| Compound | Space group | System | Functional | Remark | Result | measured |
|---|---|---|---|---|---|---|
| cubic double perovskite Ba₂BiTaO₆ | - | +1.6% biaxial strain in the (001) plane | r2SCAN | - | calculated direct gap Eg,dir 3.035 eV | Ba2BiTaO6 (R-3): band gap 3.2 eV (film, 40 nm, optical absorption) |
| copper stannate | R-3, #148 | - | TPSS | not the ground state | total magnetic moment per atom 0.00 μB per atom | - |
| Sn2Si2Ge3C | Cm | +3% biaxial strain in the (100) plane | PBE | - | calculated band gap 0.00 eV | - |
| Pb₂TiReO₆ | Fm-3m, #225 | - | revTPSS | doubtful | mean density of states in a window of roughly ±0.2 eV centred on EF 0.441 states/eV per atom | - |
| Fe₄Co | I4/mmm, #139 | - | PBEsol | - | mean density of states in a window of roughly ±0.2 eV centred on EF 1.205 states/eV per atom; spin polarisation in the vicinity of the Fermi level -34.30 %; largest atomic spin magnetic moment 2.437 Bohr magnetons | - |
| Mg₂Zn₃O₅ | R3m, #160 | - | PBE | - | atomic volume 12.3 Å3/atom | - |
| GeSn3Se4 | Cm | at 2 GPa | rev-vdW-DF2 | - | atomic volume 25.4 Å3/atom | - |
| Ga₂AsSb | P-4m2, #115 | - | LDA | - | atomic volume 24.9 Å3/atom | - |
| 4H-silicon carbide | P6₃mc, #186 | +3% biaxial strain in the (0001) plane | PBEsol+D3 | - | hole effective mass (harmonic mean over directions) 0.522 m_0; energy relative to the unstrained structure 32.71 meV/atom; mean in-plane stress (negative in compression) 16.02 GPa | unstrained SiC (4H, P63mc): hole mass 1 m_e (300 K) |
| Sr₂CuO₄ | I4/mmm, #139 | +3% uniaxial strain along [001], other dimensions held | LDA | doubtful | mean density of states in a window of roughly ±0.2 eV centred on EF 0.470 states/eV per atom | - |
| gallium(II) sulfide | P6₃/mmc, #194 | started as NiAs type | PBEsol+D3 | - | atomic volume 17.2 Å3/atom | - |
| platinum disulfide | P-3m1, #164 | -1.5% uniaxial strain along [11-20] | MACE-MPA-0+D3(BJ) (machine-learned potential) | doubtful: it relaxed to a cell whose proportions differ from the given one's by over 8%; without LO-TO splitting | highest-frequency Γ mode without LO–TO splitting 327 cm-1 | PtS2 (P-3m1): highest zone-centre phonon 343 cm⁻¹ (film, Raman) |
| CrTi₅ZrN₇ | I4mm, #107 | - | MACE-MPA-0 (machine-learned potential) | without LO-TO splitting | highest-frequency Γ mode without LO–TO splitting 559 cm-1 | - |
| TiSi₃C₄ | P3m1, #156 | -3% uniaxial strain along [11-20] | GFN1-xTB (tight binding) | - | atomic volume 11.2 Å3/atom | - |
| lithium gallate | Fd-3m, #227 | - | PBEsol | - | atomic volume 8.8 Å3/atom | LiGaO2 (Pna21): volume 10.75 Å³/atom (diffraction) |
| WS2 | - | sheet, +2% biaxial strain in its plane | PBEsol | - | frequency of the lowest Γ-point optical mode (negative values denote imaginary frequencies) 290.7 cm-1 | - |
| Fe₃CoPt₃Ni₅ | Pmm2, #25 | - | LDA | - | total magnetic moment per atom 1.19 μB per atom | - |
| TiWO5 | I4mm | at 8 GPa | MACE-MPA-0 (machine-learned potential) | - | atomic volume 16.8 Å3/atom | - |
| molybdenum disulfide | - | freestanding sheet | optB86b-vdW | - | electron affinity 4.33 eV | - |
| ZnNi₂O₄ spinel | - | spins alternating (001) planes | revPBE | - | mean density of states in a window of roughly ±0.4 eV centred on EF 0.570 states/eV per atom; largest atomic spin magnetic moment 0.797 Bohr magnetons | - |
| Pb₂SeTe | P4/mmm, #123 | - | PET-OMat-S (machine-learned potential) | - | formation energy from the elements -0.46 eV/atom | - |
| D019 Mg₃Cd | - | - | revPBE | doubtful: the k-mesh, or the interpolation on it, may be too coarse | density of states at the Fermi energy 0.379 states/eV per atom | - |
| MgHfSc2 | Pmm2 | at 8 GPa | PBEsol | - | mean density of states in a window of roughly ±0.2 eV centred on EF 1.279 states/eV per atom | - |
| Co₂Ag₃Cu₁₁ | P3m1, #156 | - | EAM (force field) | - | frequency of the lowest Γ-point optical mode (negative values denote imaginary frequencies) 14.56 cm-1 | - |